Calculated properties

trigonal W$_4$S$_7$Se [P3m1], As at the Se position ($\mathrm{As_{Se}}$), 1-in-4 replacement
functional: GFN1-xTB (tight binding)
calculated widest DOS gap near the Fermi level E$_F$: 1.042 eV
calculated energy separation between the highest filled and lowest empty states: 0.000 eV

orthorhombic MgCd$_2$Zn$_3$O$_6$ [C222], neutral Zn monovacancy ($\mathrm{V_{Zn}}$) (site 2 of 2), 24 atoms/cell
functional: HSEsol
remark: doubtful
calculated widest DOS gap near the Fermi level E$_F$: 1.063 eV

trigonal SnSi$_5$C$_6$ [P3m1], B at the C position ($\mathrm{B_{C}}$) (site 2 of 6), 1-in-24 replacement
functional: r²SCAN
calculated widest DOS gap near the Fermi level E$_F$: 1.258 eV
calculated energy separation between the highest filled and lowest empty states: 0.000 eV

tetragonal Ga$_4$P$_2$SbAs [I$\bar{4}$], neutral Ga antisite on the As site ($\mathrm{Ga_{As}}$), 40 atoms/cell
functional: PBE+D3(BJ)
calculated widest DOS gap near the Fermi level E$_F$: 0.502 eV
calculated energy separation between the highest filled and lowest empty states: 0.000 eV

monoclinic GaAlB$_4$N$_6$ [Cm], Zn at the Al position ($\mathrm{Zn_{Al}}$), 1-in-6 replacement
functional: r²SCAN
remark: doubtful: the moment doesn't fit the electron count, so bands are partly filled on this k-mesh
calculated widest DOS gap near the Fermi level E$_F$: 4.487 eV
calculated energy separation between the highest filled and lowest empty states: 0.000 eV

anatase titanium dioxide [I4$_1$/amd], Ga at the Ti position ($\mathrm{Ga_{Ti}}$), 1-in-10 replacement
functional: revPBE
calculated widest DOS gap near the Fermi level E$_F$: 2.303 eV
calculated energy separation between the highest filled and lowest empty states: 0.000 eV
observed: undoped TiO2 (anatase, I41/amd): band gap 3.28 eV (commercial powder, 9 m2/g)

trigonal MgZn$_2$O$_3$ [P3m1], Cu at the Zn position ($\mathrm{Cu_{Zn}}$) (site 1 of 4), 1-in-12 replacement
functional: PBEsol0
remark: doubtful
calculated widest DOS gap near the Fermi level E$_F$: 2.982 eV
observed: MgZn2O3 (alloy, P63mc): band gap 3.99 eV (film, optical transmission)

monoclinic selenium disulfide [C2], neutral interstitial Li ($\mathrm{Li_{i}}$), 24 atoms/cell
functional: HSE06@PBE
remark: doubtful
calculated widest DOS gap near the Fermi level E$_F$: 0.798 eV